DFT results

Calculations on gallium(II) sulfide in No. 160 with hybrid DFT (HSE06) yield a theoretical VBM–CBM gap of 2.59 eV. As measured, GaS (3-layer polytype, R3m) has a band gap of 2.53 eV (nanostructure, optical).